{"formula": "CoWP", "sg": "No. 62", "case": "+2.4% (001) biaxial strain", "xc": "GGA-PBE", "longest Co–neighbour distance in the first coordination sphere [angstrom]": 2.357, "out-of-plane strain normal to (001) [%]": -1.833}
{"formula": "cuprite Cu2O", "case": "at 2 gigapascals", "xc": "SevenNet-l3i5 (machine-learned potential)", "atomic volume [Å3/atom]": 12.8, "measured": "Cu2O (Pn-3m) at ambient pressure: volume 12.97 Å³/atom (diffraction)"}
{"formula": "ordered In0.75Ga0.25Te", "case": "freestanding sheet", "xc": "HSE06@PBE", "calculated minimum direct band gap [eV]": 1.914}
{"formula": "Rb2AuInI6", "sg": "Fm-3m", "xc": "GGA-PBE", "cell parameter a [angstrom]": 11.92, "mass density [g/cm³]": 4.880, "mean nearest-neighbour (NN) spacing [angstrom]": 3.208}
{"formula": "ordered W0.5Mo0.5Se2", "sg": "No. 164", "case": "using the WMoS4 cell parameters", "xc": "PBE0", "calculated bandgap energy [eV]": 1.42, "measured": "W0.5Mo0.5Se2 (monolayer, P63/mmc): optical gap 1.65 eV (monolayer, 12 K, photoluminescence)"}
{"formula": "CdTiSb2", "sg": "No. 160", "xc": "GGA-PBEsol", "cell parameter a [angstrom]": 4.479, "cell parameter along the c axis [angstrom]": 17.78, "mass density [g/cm³]": 6.513, "mean nearest-neighbour (NN) spacing [angstrom]": 2.748}
{"formula": "PbMgS2", "sg": "No. 160", "case": "at 3 gigapascals", "xc": "PBE0@PBE", "calculated bandgap energy [eV]": 2.40}
{"formula": "ZrTi2NbSi8", "sg": "No. 6", "xc": "PET-OMAD-S (machine-learned potential)", "GH [GPa]": 93.47, "E_Hill [GPa]": 228.2, "Poisson's ratio from the Hill-averaged bulk and shear moduli": 0.221, "polycrystalline longitudinal sound velocity [km s⁻¹]": 7.406, "polycrystalline transverse sound velocity [km s⁻¹]": 4.434, "θD from elastic constants [K]": 596.5}